DFT results

r²SCAN+rVV10 run on orthorhombic CsPbBr3 [Pnma, orthorhombic] finished: volume = 39 Å³ per atom [lab value: volume = 39.66 Å³/atom (293 K, diffraction)]
DFT (r2SCAN) run on Fe6Zn2C [P4/mmm, tetragonal] finished: volume = 11 Å³ per atom
DFT (r2SCAN) run on Ag2Au5Al3 [C2/c, monoclinic] finished: volume = 17 Å³ per atom
DFT (r2SCAN) run on Zr5TiN6 [C2/m, monoclinic] finished: volume = 12 Å³ per atom
DFT (r2SCAN) run on EuRuO4 [Pbcn, orthorhombic] finished: volume = 14 Å³ per atom
DFT (r2SCAN) run on TaMo [P21/m] finished: volume = 17 Å³ per atom
DFT (r2SCAN) run on HgO [I4/mmm] finished: volume = 14 Å³ per atom [lab value: HgO (Imm2): volume = 16.13 Å³/atom (diffraction)]
DFT (r2SCAN) run on U3TiGe5 [P63/mcm, hexagonal] finished: volume = 20 Å³ per atom